Benchmark for Na2CuScF7 (Pnma)

Volume. Calculations give 12.53 Å³/atom with r2SCAN and 12.5 Å³/atom with r2SCAN+U. Experiment gives 13.31 Å³/atom (diffraction).